## PtTe [R3̄m, no. 166], Sn_Pt, 12.5% Sn
r2SCAN results
DOS within ~0.4 eV of E_F: 0.482 states/eV per atom

## NbSe₂ [P6₃/mmc, no. 194], Cu_Nb (site 2 of 2), 1 in 12
GFN1-xTB (tight binding) results
remark: doubtful: it relaxed to a cell whose proportions differ from the given one's by over 8%
DOS within ~0.4 eV of E_F: 1.019 states/eV per atom

## Au₇Sb₃ [C2/m, no. 12]
r2SCAN results
DOS within ~0.4 eV of E_F: 0.350 states/eV per atom

## ε-NTa [P6̄2m, no. 189], Ag_Ta (3-fold site), 1 in 18
r2SCAN results
DOS within ~0.4 eV of E_F: 0.194 states/eV per atom

## Sc2ZrS [C2/m]
r2SCAN results
DOS within ~0.4 eV of E_F: 0.937 states/eV per atom
G_H: 23.52 GPa
Hill-averaged Young's modulus: 64.01 GPa
VRH Poisson's ratio: 0.361
isotropic aggregate V_P: 5.120 km s⁻¹
S-wave velocity of the polycrystalline material: 2.389 km s⁻¹

## In₂Se [P6₃/mmc, no. 194]
PBEsol results
DOS within ~0.4 eV of E_F: 0.343 states/eV per atom

## Mn3Sn [Fm-3m]
MS1 results
remark: not the ground state
DOS within ~0.4 eV of E_F: 0.932 states/eV per atom
spin polarisation near the Fermi level: -57.91 %
largest atomic spin magnetic moment: 3.755 Bohr magnetons
experimental value: Mn3Sn (hexagonal, AB-stacked breathing kagome, P63/mmc): ordered moment = 3 μB (for Mn, neutron diffraction)

## WMo2Ge4Si2 [Fmm2]
r2SCAN results
DOS within ~0.4 eV of E_F: 0.163 states/eV per atom

## In₉LaY₂ [P4/mmm, no. 123], Sc_Y, 1 in 4
r2SCAN results
DOS within ~0.4 eV of E_F: 0.426 states/eV per atom

## Ir₂PtRh [P4/mmm, no. 123], Rh_Ir⁰, 32-atom cell
HSE06 results
DOS within ~0.4 eV of E_F: 1.015 states/eV per atom

## Ga₂MoTi₃ [P4/mmm, no. 123]
HSE06 results
DOS within ~0.4 eV of E_F: 0.416 states/eV per atom

## Pd7WAl16 [Fmmm], close pair
revTPSS results
DOS within ~0.4 eV of E_F: 0.388 states/eV per atom

## O₆Rh₂W [P4₂/mnm, no. 136], substitutional vanadium on the W site, 1 in 4
HSE06 results
remark: doubtful: the run may have ended in a false, metastable or unconverged electronic or spin state
DOS within ~0.4 eV of E_F: 0.199 states/eV per atom

## Ta2ReS5Se [Cm], neutral Ta vacancy, 36-atom cell
OFR2 results
DOS within ~0.4 eV of E_F: 0.461 states/eV per atom

## C₄GeSi₄Sn [Cm, no. 8]
r2SCAN+SOC results
DOS within ~0.4 eV of E_F: 0.096 states/eV per atom

## BaCaGa₂Zn₂ [P3̄m1, no. 164]
HSE06 results
DOS within ~0.4 eV of E_F: 0.392 states/eV per atom

## STi [P6̄m2, no. 187], O_S, 1 in 18
HISS results
DOS within ~0.4 eV of E_F: 0.111 states/eV per atom

## BiIn₃Mg₁₂ [P4/mmm, no. 123], V_Mg⁰ (site 1 of 5), 32-atom cell
LDA results
DOS within ~0.4 eV of E_F: 0.395 states/eV per atom

## NbO₈Ti₃ [Pmm2, no. 25], Nb_Ti⁰ (site 3 of 3), 24-atom cell
PBEsol results
DOS within ~0.4 eV of E_F: 0.519 states/eV per atom

## Pd₄Rh [R3̄m, no. 166]
PBEsol results
DOS within ~0.4 eV of E_F: 1.669 states/eV per atom

## Mn₃Rh₂Se₈ [C2/m, no. 12], Ru_Rh, 1 in 4
PBEsol results
remark: not the ground state; doubtful: this method may have relaxed the cell to another structure than the given one
DOS within ~0.4 eV of E_F: 0.557 states/eV per atom
spin polarisation near the Fermi level: -0.15 %
net spin magnetisation per cell: 20.02 Bohr magnetons
largest atomic spin magnetic moment: 4.026 Bohr magnetons

## Mg2Sc6O [Fm-3m], Ni substituting for Mg, 1 in 8
r2SCAN results
DOS within ~0.4 eV of E_F: 1.014 states/eV per atom

## AgFH₅Sb [I4mm, no. 107]
HLE17 results
DOS within ~0.4 eV of E_F: 0.055 states/eV per atom

## BiMoTi₂ [P4/mmm, no. 123], V_Bi⁰, 32-atom cell
LAK results
DOS within ~0.4 eV of E_F: 0.628 states/eV per atom

## HfTiNi2Ge4 [P4mm], V substituting for Hf, 1 in 4
r2SCAN results
DOS within ~0.4 eV of E_F: 0.660 states/eV per atom

## PdPt₂RhSc₄ [R3̄m, no. 166], Pt_Pd⁰, 32-atom cell
HSEsol results
DOS within ~0.4 eV of E_F: 0.452 states/eV per atom

## Se₄TiZr [P2/m, no. 10], Er_Zr, 1 in 4
r2SCAN+D3(BJ) results
DOS within ~0.4 eV of E_F: 0.210 states/eV per atom
spin polarisation near the Fermi level: 0.56 %
net spin magnetisation per cell: 2.932 Bohr magnetons
largest atomic spin magnetic moment: 2.900 Bohr magnetons

## ScRh3B2 [P6/mmm], neutral B vacancy, 36-atom cell
r2SCAN results
DOS within ~0.4 eV of E_F: 0.391 states/eV per atom

## C₄GaTi₈ [I4/m, no. 87], Cᵢ⁰, 26-atom cell
r2SCAN results
DOS within ~0.4 eV of E_F: 0.502 states/eV per atom

## AlAs₂In [Amm2, no. 38]
TASK results
DOS within ~0.4 eV of E_F: 0.275 states/eV per atom

## Co₄Fe [P3̄m1, no. 164], Ru_Fe, 16.7% Ru
r2SCAN results
DOS within ~0.4 eV of E_F: 0.752 states/eV per atom
spin polarisation near the Fermi level: -58.16 %
largest atomic spin magnetic moment: 2.809 Bohr magnetons

## Pd7SiAl8 [Fd-3m], far pair
vdW-DF3-opt1 results
DOS within ~0.4 eV of E_F: 0.274 states/eV per atom